Calculated properties

At the DFT-HSE06 level, monoclinic MgHgZn₂TeSe₃ [No. 8] shows a calculated band-gap energy of 1.74 eV.
According to HSE12s, tetragonal CS₂ [No. 136] has a calculated band-gap energy of 3.79 eV.
At the HSE06+D3(BJ) level, orthorhombic TaSe₅ [No. 63] (at 3 GPa) shows a calculated band-gap energy of 0.00 eV.
According to GW (G0W0 from r2SCAN), rhombohedral KInF₃ [No. 146] has a calculated band-gap energy of 6.23 eV.
According to DFT-r2SCAN, Sr2Au4AgSn3 [P-4m2] (-1% biaxial strain in the (001) plane) has a calculated band-gap energy of 0.00 eV.
According to r2SCAN+D3(BJ), monoclinic InSe [No. 12] (-2% uniaxial strain along [100]) (remark: doubtful: it relaxed to a cell whose proportions differ from the given one's by over 8%) has a calculated band-gap energy of 1.35 eV. In experiments on unstrained InSe (R3m), the band gap is 1.35 eV (at an unstated temperature, from exciton peaks in transmission).
According to evGW0@r2SCAN, monoclinic SnIBr₂ [No. 12] (-1% biaxial strain in the (001) plane) has a calculated band-gap energy of 4.45 eV.
At the DFT-PBEsol level, tetragonal V₈N [No. 136] shows a calculated band-gap energy of 0.00 eV.
At the HSE06+D3(BJ) level, trigonal TaW₂S₄Se₂ [No. 156] (+2.25% biaxial strain in the (0001) plane) shows a calculated band-gap energy of 0.00 eV.
According to MGGAC, monoclinic TlKIn₂O₂ [No. 8] (at 4 GPa) has a calculated band-gap energy of 0.00 eV.
At the DFT-PBEsol level, tetragonal Ba₂AgAuTe₂F₂ [No. 115] shows a calculated band-gap energy of 0.96 eV.
At the DD-RSH-CAM level, BaPbScNbO6 [R3] shows a calculated band-gap energy of 4.75 eV.
At the DFT-PBEsol level, cubic AlAs shows a calculated band-gap energy of 1.34 eV. As measured, AlAs (F-43m) has a band gap of 2.16 eV (approximate).
At the r2SCAN+D3(BJ) level, Zr3S2Se2Te2 [P-3m1] shows a calculated band-gap energy of 0.00 eV.
According to r2SCAN+rVV10, monoclinic CrRu₂Ir₆ [No. 12] has a calculated band-gap energy of 0.00 eV.
At the SOGGA level, monoclinic CrMnSe₄ [No. 12] shows a calculated band-gap energy of 0.00 eV.